Computed values

monoclinic AlGa₃O₆ (space group Cm) by DFT-PBE → calculated electronic band gap 2.74 eV [measured: Al0.5Ga1.5O3 (alloy, monoclinic beta, C2/m): band gap 5.15 eV (film, XPS energy loss onset)]
rhombohedral GaP (space group R3̄m), (112̄0) in-plane biaxial strain of +2% by r2SCAN+D4 (remark: without LO-TO splitting) → highest optical phonon frequency at Γ 450 cm^-1 [measured: unstrained GaP (F-43m): highest zone-centre phonon 364.8 cm⁻¹ (far-infrared ellipsometry)]
Sn2ZnS2Se (space group Imm2) by DFT-PBEsol → cell volume per atom 26.2 Å³ per atom
monoclinic Ge₃Si₄Sn (space group Cm) by DFT-PBE → minimum first-shell coordination distance d_min of Ge 2.398 Å, longest Ge–X distance (X = first-shell neighbor) 2.594 Å
tetragonal AgCa₂Co (space group P4/mmm), (001) in-plane biaxial strain of +2% by LAK → electronic DOS in a window of about ±0.2 eV centered on the Fermi energy 0.609 states/eV per atom, average v_F 2.866 10⁵ m/s, electron spin polarization in an energy window around E_F -57.42 %, highest spin magnetic moment among all atomic sites 1.691 μ_B
hexagonal BNi₆Si₂ (space group P6̄2m), (101̄0) in-plane biaxial strain of +0.8% by DFT-PBEsol → lattice parameter c 2.836 Å, density 7.673 g/cc, avg. NN distance r_NN 2.212 Å, minimum first-shell coordination distance d_min of Si 2.325 Å, longest Si–X distance (X = first-shell neighbor) 2.367 Å, out-of-plane strain ε_⊥ for the (101̄0) orientation -0.848 % [measured: unstrained BNi6Si2 (Fe2P type (C22), P-62m): a = 6.105, c = 2.875 Å]
LiTaO3 (space group R-3c), -2% uniaxial strain along [0001] by DFT-PBEsol → calculated lowest direct band-gap energy E_dir 3.318 eV [measured: unstrained LiTaO3 (R3c): smallest direct gap 4.9 eV (298 K)]
tetragonal Bi₂CaMn (space group I4̄m2), +3% axial strain in the [100] direction by PET-OMat-S (machine-learned potential) → strain energy E_s 4.006 meV/atom, stress along the uniaxial loading direction (positive for tension) 1.605 GPa
tetragonal CaF₄Pb (space group P4/nmm) by LAK (remark: doubtful: it includes the strain energy of another functional's geometry) → formation energy from the elements -3.37 eV atom⁻¹
rhombohedral BrCuO₂Pb₂ (space group R3̄m) by MACE-MPA-0 (machine-learned potential) → G_H 12.00 GPa, E_Hill 33.55 GPa, C11 64.95 GPa, C12 40.84 GPa, C13 49.41 GPa, C33 102.8 GPa
tetragonal CoCuLa₂Sb₄ (space group P4̄m2), (001) in-plane biaxial strain of -0.75% by MACE-MPA-0 (machine-learned potential) → cell volume per atom 24.8 Å³ per atom
w-BN (space group P6₃mc) by GW (G₀W₀@PBE) → calculated electronic band gap 6.74 eV [measured: BN (phase not stated): band gap 6.4 eV (300 K, indirect)]
La2Al3In (space group Pmm2) by PET-OMat-S (machine-learned potential) → G_H 34.95 GPa, E_Hill 85.86 GPa
D022 TaAl3 (space group I4/mmm), at 16 GPa by SCAN → electronic DOS in a window of about ±0.2 eV centered on the Fermi energy 0.105 states/eV per atom
cubic CuHf (space group Pm3̄m) by DFT-PBEsol → density 12.36 g/cc, avg. NN distance r_NN 2.764 Å, length of lattice vector a 3.191 Å, minimum Cu–neighbor distance d_min 2.764 Å
tetragonal Co₉PrSi₄ (space group I4/mcm) by DFT-PBE → formation energy from the elements -0.47 eV atom⁻¹
tetragonal BaTiO3 (space group P4mm), +3% biaxial strain in the (110) plane by rigid-ion Morse (force field) (remark: doubtful) → lowest optical phonon frequency at Γ (imaginary shown as negative) 165.3 cm^-1
monoclinic Al₈GaInP₁₀ (space group Cm) by DFT-PBE → formation energy from the elements -0.56 eV atom⁻¹
Y4InN5 (space group R-3m) by DFT-r2SCAN → cell volume per atom 14.2 Å³ per atom
trigonal Cd₂In₂O₅ (space group P3̄m1) by PBE+D3(BJ) → calculated lowest direct band-gap energy E_dir 0.604 eV
monoclinic Re₂SeTe₇W₂ (space group Pm) by rev-vdW-DF2 → density 9.387 g/cc, avg. NN distance r_NN 2.675 Å, length of lattice vector a 6.268 Å, b-axis length 3.437 Å, lattice parameter c 14.09 Å, cell angle beta (conventional cell) 93.95 °
rhombohedral N₂TiW (space group R3̄m) by DFT-r2SCAN → cell volume per atom 9.8 Å³ per atom
orthorhombic Pb₃Si₅ (space group C222) by DFT-PBEsol → formation energy from the elements 0.28 eV atom⁻¹
tetragonal AlBN₂ (space group P4̄m2) by r2SCAN+D3(BJ) → cell volume per atom 8.0 Å³ per atom